{"formula": "BiCsSe2", "sg": "R-3m", "case": "on the lattice of SmCsSe2", "xc": "PBEsol", "GH [GPa]": 19.33, "Hill-averaged Young's modulus [GPa]": 49.11, "elastic stiffness constant C11 [GPa]": 60.59, "elastic stiffness constant C12 [GPa]": 16.66, "elastic stiffness constant C13 [GPa]": 26.19}
{"formula": "ZnSnF6", "sg": "R-3", "xc": "PBEsol", "GH [GPa]": 24.73, "Hill-averaged Young's modulus [GPa]": 54.70, "elastic stiffness constant C11 [GPa]": 47.05, "elastic stiffness constant C12 [GPa]": -8.76, "elastic stiffness constant C13 [GPa]": 23.28}
{"formula": "MgY2Ag", "sg": "P4mm", "xc": "PET-OMat-S (machine-learned potential)", "GH [GPa]": 20.80, "Hill-averaged Young's modulus [GPa]": 54.07, "ΔE (vs. P4/mmm phase) [meV/atom]": 64.62, "Poisson's ratio (Voigt–Reuss–Hill average)": 0.300, "aggregate compressional wave velocity VP [km s⁻¹]": 3.814, "shear sound speed (polycrystalline) [km s⁻¹]": 2.039}
{"formula": "hcp Cu", "xc": "EAM (force field)", "GH [GPa]": 44.83, "Hill-averaged Young's modulus [GPa]": 120.9, "E − E_fcc [meV/atom]": 3.07, "Poisson's ratio (Voigt–Reuss–Hill average)": 0.349, "aggregate compressional wave velocity VP [km s⁻¹]": 4.640, "shear sound speed (polycrystalline) [km s⁻¹]": 2.237, "expt.": "Cu (Fm-3m): longitudinal speed of sound = 4.76 km/s (polycrystal, 295 K), transverse speed of sound = 2.27 km/s (approximate); Cu (fcc, Fm-3m): shear modulus = 46 GPa, Poisson's ratio = 0.34 (298 K); Cu (phase not stated): Young's modulus = 117 GPa (73 K)"}
{"formula": "BaCa2Sn", "sg": "Cmcm", "xc": "MACE-MPA-0 (machine-learned potential)", "remark": "doubtful: it relaxed to a cell whose proportions differ from the given one's by over 8%", "GH [GPa]": 12.99, "Hill-averaged Young's modulus [GPa]": 32.90, "Poisson's ratio (Voigt–Reuss–Hill average)": 0.267, "aggregate compressional wave velocity VP [km s⁻¹]": 3.420, "shear sound speed (polycrystalline) [km s⁻¹]": 1.929, "Debye characteristic temperature from elastic data [K]": 186.8}
{"formula": "CdZnSeTe", "sg": "Pmm2", "xc": "LDA", "GH [GPa]": 20.67, "Hill-averaged Young's modulus [GPa]": 55.20, "Poisson's ratio (Voigt–Reuss–Hill average)": 0.335, "aggregate compressional wave velocity VP [km s⁻¹]": 3.780, "shear sound speed (polycrystalline) [km s⁻¹]": 1.883}
{"formula": "Ag2Ni", "sg": "P-3m1", "xc": "PET-OMat-S (machine-learned potential)", "GH [GPa]": 36.51, "Hill-averaged Young's modulus [GPa]": 98.86, "elastic stiffness constant C11 [GPa]": 178.3, "elastic stiffness constant C12 [GPa]": 88.51, "elastic stiffness constant C13 [GPa]": 74.04, "elastic stiffness constant C33 [GPa]": 184.0}
{"formula": "Zn3AsCl3", "sg": "Pm", "xc": "PET-OMAD-S (machine-learned potential)", "GH [GPa]": 12.48, "Hill-averaged Young's modulus [GPa]": 32.54, "Poisson's ratio (Voigt–Reuss–Hill average)": 0.304, "aggregate compressional wave velocity VP [km s⁻¹]": 3.522, "shear sound speed (polycrystalline) [km s⁻¹]": 1.868, "Debye characteristic temperature from elastic data [K]": 212.5}
{"formula": "Zr2FeAl3", "sg": "P63/mmc", "xc": "MACE-MPA-0 (machine-learned potential)", "remark": "not the ground state", "GH [GPa]": 63.58, "Hill-averaged Young's modulus [GPa]": 163.0, "elastic stiffness constant C11 [GPa]": 200.0, "elastic stiffness constant C12 [GPa]": 95.18, "elastic stiffness constant C13 [GPa]": 79.81, "elastic stiffness constant C33 [GPa]": 211.0}
{"formula": "Lu4Sc2CoO12", "sg": "P1", "xc": "MACE-MPA-0 (machine-learned potential)", "GH [GPa]": 50.38, "Hill-averaged Young's modulus [GPa]": 135.8, "Poisson's ratio (Voigt–Reuss–Hill average)": 0.347, "aggregate compressional wave velocity VP [km s⁻¹]": 5.332, "shear sound speed (polycrystalline) [km s⁻¹]": 2.579, "Debye characteristic temperature from elastic data [K]": 376.8}
{"formula": "In5Ga3Te4Se4", "sg": "P3m1", "xc": "MACE-MPA-0+D3(BJ) (machine-learned potential)", "GH [GPa]": 12.80, "Hill-averaged Young's modulus [GPa]": 32.78, "elastic stiffness constant C11 [GPa]": 56.23, "elastic stiffness constant C12 [GPa]": 19.61, "elastic stiffness constant C13 [GPa]": 11.58, "elastic stiffness constant C33 [GPa]": 34.74}
{"formula": "ScRuZn5", "sg": "P4/mmm", "case": "on the lattice of ScRuAl5", "xc": "PET-OMat-S (machine-learned potential)", "GH [GPa]": 34.03, "Hill-averaged Young's modulus [GPa]": 89.24, "elastic stiffness constant C11 [GPa]": 117.0, "elastic stiffness constant C12 [GPa]": 40.74, "elastic stiffness constant C13 [GPa]": 72.45, "elastic stiffness constant C33 [GPa]": 111.3}
{"formula": "Cr3Pt13", "sg": "Amm2", "xc": "PET-OMat-S (machine-learned potential)", "remark": "not the ground state", "GH [GPa]": 77.83, "Hill-averaged Young's modulus [GPa]": 207.4, "Poisson's ratio (Voigt–Reuss–Hill average)": 0.333, "aggregate compressional wave velocity VP [km s⁻¹]": 4.092, "shear sound speed (polycrystalline) [km s⁻¹]": 2.050, "Debye characteristic temperature from elastic data [K]": 277.1}
{"formula": "Ba2CaSeO6", "sg": "Fm-3m", "xc": "PBEsol", "GH [GPa]": 71.82, "Hill-averaged Young's modulus [GPa]": 180.3, "elastic stiffness constant C11 [GPa]": 231.4, "elastic stiffness constant C12 [GPa]": 68.15, "elastic stiffness constant C44 [GPa]": 65.93}
{"formula": "Ag4Al", "sg": "R-3m", "xc": "MACE-MPA-0 (machine-learned potential)", "GH [GPa]": 25.27, "Hill-averaged Young's modulus [GPa]": 68.48, "elastic stiffness constant C11 [GPa]": 117.2, "elastic stiffness constant C12 [GPa]": 63.79, "elastic stiffness constant C13 [GPa]": 52.51, "elastic stiffness constant C33 [GPa]": 136.1}
{"formula": "SrPbSi", "sg": "Pnma", "xc": "MACE-MPA-0 (machine-learned potential)", "GH [GPa]": 11.96, "Hill-averaged Young's modulus [GPa]": 32.63, "Poisson's ratio (Voigt–Reuss–Hill average)": 0.364, "aggregate compressional wave velocity VP [km s⁻¹]": 2.998, "shear sound speed (polycrystalline) [km s⁻¹]": 1.386, "Debye characteristic temperature from elastic data [K]": 151.8}